With HSE06, we obtain for YMoN3 (space group C2/c) a computed band gap of 2.98 eV. With HSE06, we obtain for Cs2BeTiS4 (space group Fddd) a computed band gap of 3.27 eV. With HSE06, we obtain for MgZnO2 (space group I4_1/amd) a computed band gap of 3.82 eV. Experimentally, Mg0.5Zn0.5O (alloy) has a band gap of 4.5 eV (film). With HSE06, we obtain for Ru2Si3 (space group P-3m1) a computed band gap of 0.00 eV. Experimentally, Ru2Si3 (orthorhombic, Pbcn) has a band gap of 0.7 eV (resistivity vs temperature). With PBEsol, we obtain for BaHfN2 (space group P4/nmm) a computed band gap of 1.11 eV. When it is measured, the band gap is 2.17 eV (polycrystal, optical absorption edge). Calculations on WMoSe2S2 (space group P-6m2) with r2SCAN+rVV10 yield a computed band gap of 0.57 eV. Measurements on WMoSe2S2 (alloy, P63/mmc) find an optical gap of 1.74 eV (nanostructure, UV-Vis absorbance). Calculations on K2GaAlTeSe3 (space group Cmmm) with HSE06 yield a computed band gap of 2.81 eV. With HSE06, we obtain for RbCdBO3 (space group P213) a computed band gap of 3.37 eV. With DD-r2SCANH with spin-orbit coupling, we obtain for GeS2 (space group I-42d) a computed band gap of 4.20 eV. Experimentally, GeS2 (amorphous) has an optical gap of 3.15 eV. Calculations on Mg5Zn2O7 (space group R-3m) with HSE06 yield a computed band gap of 5.08 eV. With an optimally tuned hybrid with spin-orbit coupling, we obtain for KLaCu2Sb2S6 (space group Pmn2_1) a computed band gap of 2.05 eV. Calculations on MoB2O6 (space group Pmn21) with r2SCAN+U+rVV10 yield a computed band gap of 3.09 eV.